We ran GGA-PBEsol on the (111) surface of Au3Cu (Pm-3m) (6.9 Å film) and found that its mean NN distance is 2.749 Å, its film thickness t from the outermost nuclear positions is 4.646 Å and its shortest interatomic distance d_min is 2.711 Å.
We ran GGA-PBEsol on the (11-20) surface of YScAlN3 (P3m1) (9.5 Å film) and found that its electron affinity (EA) is 2.31 eV.
We ran LDA on an Al5GaN6(10-10) slab (P31m) (4.7 Å thin film) and found that its VBM depth below vacuum is 5.56 eV.
When a Cl-for-Se substitution in ordered WS1.5Se0.5 (P3m1) (sublattice concentration 1/4) is calculated with rev-vdW-DF2, the energy of substitution is 0.78 eV.
We ran r²SCAN on P substituting for N (site 2 of 2) in TaMoN2 (P-3m1) (12.5% P) and found that its mean density of states in a window of roughly ±0.4 eV centred on EF is 0.402 states/eV per atom.
When a BeFeNiSi(1 1 0) slab (F-43m) (9.5 Å thin film) is calculated with WC (remark: doubtful), the mean density of states in a window of roughly ±0.2 eV centred on EF is 0.591 states/eV per atom.
We ran GGA-PBE on a Zn-for-Ga substitution in AlGaIn2O6 (R3) (sublattice concentration 1/4) and found that its theoretical width of the largest electronic gap close to EF is 2.018 eV and its theoretical E_gap (HOMO-LUMO) is 0.000 eV.
We ran GGA-PBEsol on Cu2Sb-type AlGeMn and found that its cell length a is 3.848 Å and its lattice constant c is 5.829 Å. In the lab, it shows a = 3.91, c = 5.943 Å (tetragonal, X-ray diffraction).
We ran MACE-MPA-0 (machine-learned potential) on Pt substituting for Ni in CoNi3Si8 (Pm-3m) (1 in 6) and found that its energy of substitution is 0.17 eV.
We ran GGA-PBE on a zinc-blende SeZn(1 1 0) slab (6.0 Å thin film) and found that its VBM depth below vacuum is 5.66 eV. When the (110) surface of SeZn (F-43m) is measured, the ionisation energy is 6.82 eV ((110) face, photothreshold).
When a neutral Cd vacancy (site 3 of 3) in Cd3Hg2S5 (R3m) (30-atom cell) is calculated with r²SCAN (remark: doubtful: the moment doesn't fit the electron count, so bands are partly filled on this k-mesh), the total magnetization of the cell is 0.721 Bohr magnetons and the largest on-site spin moment is 0.127 Bohr magnetons.
When an Au-for-Pt substitution (next to 3 Ge, 4 Pd and 3 Si) in GePd2Pt2Si3 (Pm) (Au doping level: 12.5%) is calculated with AM05, the mean density of states in a window of roughly ±0.4 eV centred on EF is 0.285 states/eV per atom.
We ran GGA-PBEsol on an AgIn(11-20) slab (P-6m2) (7.9 Å thin film) (remark: doubtful) and found that its mean density of states in a window of roughly ±0.2 eV centred on EF is 0.331 states/eV per atom.
We ran GGA-PBEsol on a Fe3Ni(1 1 0) slab (Fm-3m) (7.9 Å thin film) and found that its mean density of states in a window of roughly ±0.2 eV centred on EF is 1.093 states/eV per atom, its spin polarisation in the vicinity of the Fermi level is -57.94 % and its largest on-site spin moment is 2.809 Bohr magnetons.
We ran r²SCAN on AgLi (R-3m) and found that its volume per atom is 15.5 Å³/atom. In the lab, AgLi (Pm-3m) shows a volume of 15.90 Å³/atom (diffraction).
We ran r²SCAN on wurtzite InSb (remark: doubtful: it includes the strain energy of another functional's geometry) and found that its E_form is -0.23 eV/atom. As measured, InSb (zincblende, F-43m) has a formation enthalpy of -30.5 kJ/mol (300 K).
When InSb3Te6 (Cm) is calculated with r2SCAN+D3(BJ), the mean density of states in a window of roughly ±0.4 eV centred on EF is 0.129 states/eV per atom.
When Cl3CsK2 (C2/m) is calculated with LDA, the average high-frequency dielectric constant is 2.939 and the zero-frequency electronic refractive index (directional average) is 1.714.
When B2 CoFe (Pm-3m) is calculated with GGA-PBEsol, the net magnetization is 2.27 Bohr magnetons per atom. Experiment gives it a saturation moment per atom of 2.35 μB (CuZn type, 0 K, ordered state).
We ran WC on the (110) surface of InLiO (P4/mmm) (8.3 Å film) and found that its mean density of states in a window of roughly ±0.2 eV centred on EF is 0.157 states/eV per atom.
When an atomically thin sheet of ordered WS0.5Se1.5 (Pmn21) (1-layer) is calculated with LDA (remark: doubtful), the VBM depth below vacuum is 5.53 eV.
We ran HSE06@PBE on an atomically thin sheet of ordered GaTe0.5Se0.5 (P-3m1) (1-layer) and found that its theoretical Eg is 1.93 eV. Experimentally, GaTe0.5Se0.5 (alloy, monoclinic, C2/m) has a band gap of 1.8 eV (nanostructure, photoluminescence).
We ran HSE06@PBE on a (0001)-oriented film of Ge3N4 (approx. thickness 8 Å, P instead of the outermost N) and found that its VBM depth below vacuum is 6.59 eV.
When an atomically thin sheet of SbScSe2Te (R3m) (1-layer) is calculated with r²SCAN (remark: doubtful), the electron affinity (EA) is 4.83 eV.